MACE-MPA-0 (machine-learned potential) gives Ba3SrHf2Se4S4 (P1) a cell volume per atom of 32.8 Å³ per atom. DFT (r2SCAN) predicts that Si (C2/m) (+3% biaxial strain in the (001) plane) has a cell volume per atom of 21.8 Å³ per atom. Measurements on unstrained Si (Fd-3m) find a volume of 20.02 Å³/atom (298 K, diffraction). PBE0 predicts that Mg3Zn2S3Se2 (No. 8) has a cell volume per atom of 22.8 Å³ per atom. DFT (r2SCAN) predicts that Mg3Zn2Se2Te3 (R3m) (+3% biaxial strain in the (10-10) plane) has a cell volume per atom of 29.8 Å³ per atom. r²SCAN+rVV10 predicts that YInI4 (No. 12) has a cell volume per atom of 42.6 Å³ per atom. WC predicts that SnGe2Si (No. 25) has a cell volume per atom of 24.9 Å³ per atom. DFT (PBEsol) gives Na2HgBi (No. 63) a cell volume per atom of 27.9 Å³ per atom. DFT (r2SCAN) gives In3Al5P6Bi2 (No. 160) a cell volume per atom of 25.0 Å³ per atom.